Calculated properties

Within GGA-PBE, perovskite KMgF3 (space group Pm-3m) is found to have a bulk modulus B_0 of 67 GPa. Experiment gives it a bulk modulus of 75.1 GPa (adiabatic).
Ag2 In1 Sb1 (space group P-6m2, hexagonal) was studied in GGA-PBEsol, where its bulk modulus B_0 equals 76 GPa.
Within GGA-PBEsol, Ta1 Ti1 W2 (space group P4/mmm, tetragonal) is found to have a bulk modulus B_0 of 236 GPa.
Within GGA-PBEsol, Ti2WRu3 (space group P4/mmm) is found to have a bulk modulus B_0 of 265 GPa.
Within GGA-PBEsol, Al4 Ni3 Os1 (space group Im-3m, cubic) is found to have a bulk modulus B_0 of 193 GPa.
Ba1 Hg1 O2 (space group R-3m, rhombohedral) was studied in GGA-PBEsol, where its bulk modulus B_0 equals 52 GPa.
Within GGA-PBEsol, HgS (space group Cmc21) is found to have a bulk modulus B_0 of 60 GPa. Experimentally, HgS (cinnabar, P3121) has a bulk modulus of 19.4 GPa (powder, compressibility data).
Within GGA-PBEsol, rock-salt ZrN (space group Fm-3m) is found to have a bulk modulus B_0 of 270 GPa. When it is measured, the bulk modulus is 248 GPa.
Within PET-OMAD-S (machine-learned potential), face-centered cubic Ir (at 12 GPa) is found to have a bulk modulus B_0 of 418 GPa. Experimentally, Ir (fcc, Fm-3m) at ambient pressure has a bulk modulus of 370 GPa.
Within GGA-PBEsol, C2 Si1 Ti1 (space group P3m1, trigonal) is found to have a bulk modulus B_0 of 180 GPa.
Within PET-OMat-S+D3(BJ) (machine-learned potential), Al2 As2 In1 P1 (space group I-4m2, tetragonal) is found to have a bulk modulus B_0 of 71 GPa.
Within PET-OMAD-S (machine-learned potential), ScNi (space group Pm-3m) is found to have a bulk modulus B_0 of 111 GPa.